Q: What does HSE06 give for Cu3Ge (space group P63/mmc, hexagonal)?
A: The electronic DOS in a window of about ±0.2 eV centered on the Fermi energy is 0.233 states/eV per atom.

Task: estimate the HSE06 result for Tl2H2I3Br (space group Fmm2, orthorhombic) (under biaxial strain of +1% in the (001) plane).
Answer: d_max from H to its first coordination shell 1.904 Å

Task: estimate the LDA result for TiMo7 (space group Cmmm, orthorhombic).
Answer: electronic DOS in a window of about ±0.2 eV centered on the Fermi energy 0.516 states/eV per atom

Q: What does r2SCAN give for RuIr (space group Pmma, orthorhombic)?
A: The electron-phonon coupling parameter is 0.464 and the electron mean free path at 300 K is 6.786 nm.

Q: What does evGW0@r2SCAN give for CsCaBrCl2 (space group P4/mbm, tetragonal)?
A: The calculated band gap Eg is 8.0 eV.

Task: estimate the PET-MAD-S 1.6 (machine-learned potential) result for CsLaTeSe (space group R3m, rhombohedral).
Answer: lowest zone-centre optic mode frequency (negative when imaginary) 51.99 1/cm

Q: What does HSE06 give for Nb3Pd2 (space group I4/mmm)?
A: The calculated band gap Eg is 0.0 eV.

Q: What does HSE06 give for ordered Ga0.5Al0.5P0.75Sb0.25 (space group Amm2, orthorhombic) (cell parameters taken from Ga2Al2As3Sb)?
A: The calculated minimum direct band gap is 0.702 eV.

Q: What does TASK give for CsAcSeS (space group P2/m, monoclinic) (remark: doubtful)?
A: The electron effective mass is 0.59 m₀.

When CdS (F-43m) is measured, the volume is 24.81 Å³/atom (diffraction).
Task: estimate the r2SCAN+rVV10 result for CdS (space group P3221, trigonal) (remark: doubtful).
Answer: mean atomic volume 20 A^3/atom

Q: What does PET-OMat-S (machine-learned potential) give for inverse Heusler Mn2NiGa (space group F-43m, cubic) (remark: doubtful: the cell is unstable against strain in DFT)?
A: The GH is 57.09 GPa, the Hill Young's modulus EH is 152.0 GPa, the C11 is 175.1 GPa, the C12 is 137.7 GPa, the C44 is 115.3 GPa and the Hill-averaged Poisson ratio is 0.331.

Q: What does r2SCAN give for Ti6IrBi (space group Pm-3, cubic)?
A: The electronic DOS in a window of about ±0.2 eV centered on the Fermi energy is 0.976 states/eV per atom.